First-principles data

According to PBE+D3(BJ), Ti3MoS7Se (P3m1, no. 156) (+1.2% [11-20] uniaxial strain) has an average volume per atom of 18.4 Å³ per atom.
At the LAK level, beta′-AgZn (Pm-3m) shows an average volume per atom of 16.9 Å³ per atom. In the lab, it shows a volume of 15.72 Å³/atom (diffraction).
At the PET-OMat-S (machine-learned potential) level, Hf4BNS2 (P-3m1, no. 164) shows a softest optical mode frequency at q = 0 (negative if unstable) of 70.49 cm⁻¹.
According to GGA-PBE, PtNiSi2 (Pmc21) (-3% uniaxial strain along [001]) has a computed bandgap energy of 0.00 eV.
At the vdW-DF-cx level, Pb3O2Se (I4/mmm, no. 139) shows a formation enthalpy of -0.72 eV atom⁻¹.
According to GGA-PBE, In3As2Sb (I-4m2, no. 119) has a cell parameter a of 4.495 Å, a cell length c of 18.89 Å, a density of 5.361 g/cm^3 and an average nearest-neighbor distance of 2.724 Å.
According to MACE-MPA-0+D3(BJ) (machine-learned potential), HgZnTe2 (P6_3mc, no. 186) has an average volume per atom of 31.8 Å³ per atom.
According to mBJ, orthorhombic perovskite MgGeO3 has an electron effective mass of 0.46 m_0.
According to PBE0@PBE, MgSb2O6 (P42/mnm) has a computed bandgap energy of 3.48 eV. Measurements on it find an optical gap of 4.3 eV (powder, optical).
According to PET-OMat-S (machine-learned potential), CsNiFeAs2 (I-4m2, no. 119) has an average volume per atom of 22.4 Å³ per atom.
According to GGA-PBEsol, GaAlAsSb (Pmm2, no. 25) has a VRH shear modulus G of 34.18 GPa and a Young's modulus E in the Hill approximation of 86.20 GPa.
According to GGA-PBE, MgCd2SSe2 (Imm2, no. 44) has an electron effective mass of 0.13 m_0.
At the PBEsol+U level, rhombohedral BiFeO3 (under 15 GPa) shows a maximum spin magnetic moment on a single atom of 3.986 μ_B. As measured, BiFeO3 (rhombohedrally distorted perovskite, R3c) at ambient pressure has an ordered moment of 4.11 μB (single crystal, for Fe).
At the AM05 level, Zn2TeS (P-4m2) shows a formation enthalpy of -0.49 eV atom⁻¹.
According to GGA-PBEsol, NbTi3O8 (C2/m) (+2.4% biaxial strain in the (100) plane) has an E_strain of 11.30 meV per atom and a direction-averaged in-plane stress σip (positive for tension) of 7.292 GPa.
At the CHGNet 0.3.0 (machine-learned potential) level, VCo2Ge (Fm-3m, no. 225) (under 8 GPa) shows an average volume per atom of 11.6 Å³ per atom.